{"compound": "TiO2", "space_group": "Pmn21", "system": "in the unit cell of HfO2", "method": "r²SCAN", "calculated E_g^dir [eV]": 2.490, "observed": "unstrained TiO2 (anatase, I41/amd): smallest direct gap = 3.98 eV (experiment quoted from earlier work)"}
{"compound": "TiMo2AlC2 MAX phase", "method": "GGA-PBEsol", "C33 [GPa]": 387.1, "C44 [GPa]": 162.7, "Poisson's ratio (Voigt–Reuss–Hill average)": 0.251, "polycrystalline P-wave velocity [km s⁻¹]": 7.877, "transverse elastic wave velocity in the polycrystal [km s⁻¹]": 4.541, "Debye temperature from elastic constants [K]": 657.9}
{"compound": "InGa6Sb7", "space_group": "R3m", "method": "PET-OMAD-S (machine-learned potential)", "isotropic shear modulus μ (Hill approximation) [GPa]": 24.23, "Young's modulus E in the Hill approximation [GPa]": 61.88, "C11 [GPa]": 82.74, "C12 [GPa]": 29.63, "C13 [GPa]": 24.87, "C33 [GPa]": 92.23}
{"compound": "B4PAs2Sb", "space_group": "Pmm2", "method": "GGA-PBEsol", "formation energy per atom [eV atom⁻¹]": 0.02}
{"compound": "CaYPt2", "space_group": "P4/mmm", "system": "ε_[001] = -0.75%, uniaxial", "method": "GGA-PBEsol", "frequency of the lowest Γ-point optical mode (negative values denote imaginary frequencies) [cm-1]": 74.64}
{"compound": "Zr3ZnN", "space_group": "Pm-3m", "system": "in the unit cell of Ti3ZnN", "method": "revTPSS", "DOS near E_F (about ±0.2 eV) [states/eV per atom]": 0.436}
{"compound": "antiperovskite Sc3InN", "space_group": "Pm-3m", "method": "WC", "mean atomic volume [Å^3/atom]": 17.2, "observed": "volume = 17.60 Å³/atom (diffraction)"}
{"compound": "Mo2TiSi3", "space_group": "Amm2", "method": "GGA-PBEsol", "Debye temperature from elastic constants [K]": 573.5}
{"compound": "HfPtNiZn", "space_group": "F-43m", "system": "+2% biaxial strain in the (111) plane, other dimensions held", "method": "GGA-PBEsol", "DOS near E_F (about ±0.2 eV) [states/eV per atom]": 0.574, "average electron speed at the Fermi level [10⁵ m/s]": 5.130, "strain energy E_s [meV/atom]": 14.32, "average in-plane normal stress (+ tensile, − compressive) [GPa]": 7.323}
{"compound": "VAu", "space_group": "Pmma", "method": "mBEEF", "mean atomic volume [Å^3/atom]": 14.7}
{"compound": "SrCa2LaNi", "space_group": "P4/mmm", "system": "-0.75% biaxial strain in the (100) plane", "method": "GGA-PBEsol", "DOS near E_F (about ±0.2 eV) [states/eV per atom]": 0.784, "strain energy E_s [meV/atom]": 0.785, "average in-plane normal stress (+ tensile, − compressive) [GPa]": -0.504}
{"compound": "LaYAgZn", "space_group": "F-43m", "method": "GGA-PBEsol", "bulk elastic modulus [GPa]": 62}
{"compound": "Au", "method": "r²SCAN", "DOS near E_F (about ±0.4 eV) [states/eV per atom]": 0.304, "isotropic shear modulus μ (Hill approximation) [GPa]": 18.24, "Young's modulus E in the Hill approximation [GPa]": 52.64, "C11 [GPa]": 167.9, "C12 [GPa]": 146.3, "C44 [GPa]": 25.95, "observed": "shear modulus = 28 GPa (fcc, 293 K), Young's modulus = 82.7 GPa (wrought), C11 = 186 GPa (fcc, single crystal, 298 K), C12 = 157 GPa (fcc), C44 = 43.6 GPa (fcc, single crystal)"}
{"compound": "K2MnCl4Br2", "space_group": "I4/mmm", "method": "AM05+U+SOC", "maximum site-projected spin moment [μB]": 3.505, "largest absolute orbital contribution to an atom's magnetic moment [μB]": 0.003}
{"compound": "Ba2SiO4", "space_group": "Fddd", "method": "r²SCAN", "remark": "without LO-TO splitting", "highest-frequency Γ mode without LO–TO splitting [cm-1]": 875, "observed": "Ba2SiO4 (Pnma): highest zone-centre phonon = 910 cm⁻¹ (powder, Raman)"}
{"compound": "SrLaCu2Sb2", "space_group": "P-3m1", "method": "OFR2", "remark": "doubtful: it includes the strain energy of another functional's geometry", "formation energy per atom [eV atom⁻¹]": -0.83}
{"compound": "CaRhSi", "space_group": "P4/nmm", "method": "GGA-PBEsol", "electron-phonon resistivity at 300 K [μΩ·cm]": 18.0}
{"compound": "SnF4", "space_group": "I-43m", "method": "PBEsol+D3", "remark": "without LO-TO splitting", "highest-frequency Γ mode without LO–TO splitting [cm-1]": 589}
{"compound": "NbAsS", "space_group": "Immm", "method": "rev-vdW-DF2", "frequency of the lowest Γ-point optical mode (negative values denote imaginary frequencies) [cm-1]": -55.48}
{"compound": "CdZnO2", "space_group": "P63/mmc", "method": "MACE-MPA-0 (machine-learned potential)", "formation energy per atom [eV atom⁻¹]": -1.13}
{"compound": "Ba2GaSbO6", "space_group": "Fm-3m", "method": "TPSS", "formation energy per atom [eV atom⁻¹]": -2.29}
{"compound": "AgHSe", "space_group": "Aem2", "method": "HSE06+D3(BJ)", "remark": "doubtful: it relaxed to a cell whose proportions differ from the given one's by over 8%", "mean atomic volume [Å^3/atom]": 19.6}
{"compound": "Fe2CoNiPd4P4", "space_group": "I-42m", "system": "+4.5% shear strain between [100] and [001]", "method": "LAK", "DOS near E_F (about ±0.4 eV) [states/eV per atom]": 0.355}
{"compound": "Ti3Mo2", "space_group": "I4/mmm", "method": "vdW-DF3-opt1", "mean atomic volume [Å^3/atom]": 15.8}